Calculated properties

When ilmenite-type magnesium metastannate (R-3, #148) is calculated with DFT (PBE), the volumetric mass density is 5.441 g/cm³, the mean nearest-neighbour (NN) spacing is 2.059 Å, the a-axis lattice constant is 5.320 Å, the c lattice constant is 14.27 Å and the avg. NN distance at the Sn site (3 neighbors) is 2.054 Å. In experiments on MgSnO3 (R-3), a = 5.25, c = 14.09 Å (ilmenite, X-ray diffraction). When rutile-type ferrous fluoride (in the unit cell of MnF2) is calculated with PET-OMat-S (machine-learned potential), the VRH shear modulus G is 29.89 GPa, the E_VRH is 77.54 GPa, the polycrystalline Poisson's ratio ν (Hill average) is 0.297, the longitudinal sound velocity vl (polycrystalline) is 5.246 km s⁻¹, the speed of sound (shear waves, polycrystal) is 2.818 km s⁻¹ and the Debye temperature from elastic constants is 390.6 K. In the lab, unstrained FeF2 (P42/mnm) shows a Debye temperature of 298 K. We ran revPBE on rutile stannic oxide (P4_2/mnm, #136) and found that its effective mass of electrons is 0.16 m0. As measured, SnO2 (P42/mnm) has an electron mass of 0.3 m_e (density-of-states). We ran r2SCAN+rVV10 on 3R graphite (carbon) (initial space group C2/m) (remark: doubtful: it includes the strain energy of another functional's geometry) and found that its E − E(P63/mmc) is 0.29 meV per atom. When Ga3Se5TeTl3 (Cm, #8) is calculated with PET-OMAD-S+D3(BJ) (machine-learned potential), the incompressibility is 34 GPa. When Ga2NP (P-3m1, #164) is calculated with DFT (r2SCAN), the density of electronic states g(E) within roughly 0.2 eV on either side of the Fermi level is 0.295 states/eV per atom. When S3TeZn4 (P3m1, #156) is calculated with DFT (PBEsol), the VRH shear modulus G is 30.67 GPa, the E_VRH is 80.04 GPa, the C11 is 112.7 GPa, the C12 is 50.73 GPa and the C13 is 39.36 GPa. When ZrTiO4 (Cmmm) (+1% biaxial strain in the (001) plane, other dimensions held) is calculated with DFT-LDA (remark: doubtful), the effective mass of electrons is 0.88 m0. We ran DFT (PBEsol) on wurtzite zinc(II) sulfide (P6_3mc, #186) (biaxial ε∥ = -0.75%, (10-10) plane) and found that its cell volume per atom is 19.1 A^3/atom. As measured, unstrained ZnS (P63mc) has a volume of 19.81 Å³/atom (diffraction). We ran SCAN on CoCu2Ti (Pmmm, #47) (under uniaxial strain of +1.5% in the [100] direction) (remark: doubtful) and found that its density of electronic states g(E) within roughly 0.2 eV on either side of the Fermi level is 0.602 states/eV per atom, its mean Fermi velocity ⟨vF⟩ is 3.410 10⁵ m/s, its near-EF spin polarization is -39.74 % and its largest single-site spin moment (m_max) is 1.553 Bohr magnetons. We ran HSE06@PBE on HfP2S6 (Fdd2) (+1% biaxial strain in the (001) plane, other dimensions held) and found that its computed Eg^dir is 3.470 eV. We ran DFT (PBE) on GeLi (Immm, #71) and found that its density of electronic states g(E) within roughly 0.2 eV on either side of the Fermi level is 0.185 states/eV per atom and its mean Fermi velocity ⟨vF⟩ is 6.391 10⁵ m/s. We ran vdW-DF-C09 on CoFe7Ni5Pd (P4mm, #99) (biaxial ε∥ = -0.5%, (001) plane) and found that its computed energy gap is 0.00 eV. We ran GFN1-xTB (tight binding) on CSi11 (C2, #5) and found that its cell volume per atom is 19.8 A^3/atom. When Mo2SSe2Te (P3m1, #156) (under uniaxial strain of -0.75% in the [0001] direction) is calculated with PBE+D3(BJ), the cell volume per atom is 19.9 A^3/atom. We ran DFT (PBEsol) on FeNi5Pt2 (P4/mmm, #123) ((001) in-plane biaxial strain of +1.5%, no out-of-plane cell relaxation) and found that its computed energy gap is 0.00 eV. We ran r2SCAN+rVV10 on AsGaInN (R3m, #160) (under +1.12% shear between [0001] and [1-100]) and found that its density of electronic states g(E) within roughly 0.2 eV on either side of the Fermi level is 0.308 states/eV per atom. When AsHg2I (R3m, #160) is calculated with PET-MAD-S 1.6 (machine-learned potential), the cell volume per atom is 34.3 A^3/atom. When BaO6SrZr2 (Amm2, #38) (under uniaxial strain of -0.75% in the [010] direction) is calculated with DFT (PBEsol), the effective mass of electrons is 0.51 m0. We ran rVV10 on GeScSiV (Pmc2_1, #26) (biaxial ε∥ = -2.4%, (100) plane) (remark: doubtful) and found that its density of electronic states g(E) within roughly 0.2 eV on either side of the Fermi level is 0.363 states/eV per atom. We ran DFT (PBEsol) on C5Ta4Zr (R-3m, #166) (biaxial ε∥ = +3%, (0001) plane) and found that its density of electronic states g(E) within roughly 0.2 eV on either side of the Fermi level is 0.274 states/eV per atom, its energy difference ΔE with respect to the unstrained lattice is 35.84 meV per atom and its avg. in-plane stress (+ = tension) is 16.84 GPa. When a nanosheet of CdSe2Sn (in the unit cell of SnHgSe2) is calculated with SCAN (remark: doubtful), the E_vac − E_CBM is 3.82 eV. When Ba2O6PSb (Fm-3m, #225) is calculated with MACE-MPA-0 (machine-learned potential), the incompressibility is 129 GPa. When niobia (Pmmn, #59) (under uniaxial strain of +1% in the [001] direction) is calculated with DFT (PBEsol), the average transverse strain is -0.166 %.